Computed values

MnGeAs2 (I-42d)
functional: r2SCAN0
calculated least direct gap: 2.70 eV

1T-TiSe2 (P-3m1)
functional: r2SCANh
calculated least direct gap: 0.59 eV
lab value: TiSe2 (P-3c1): band gap = 0.15 eV (film, 1 layer, 10 K, ARPES)

BaHgS2 (Pmc21), after r2SCAN+rVV10 structural relaxation
functional: evGW0
calculated least direct gap: 2.43 eV

columbite-(Mn) (MnNb2O6)
functional: revPBE+D3
remark: D3 may have made this false
calculated least direct gap: 1.60 eV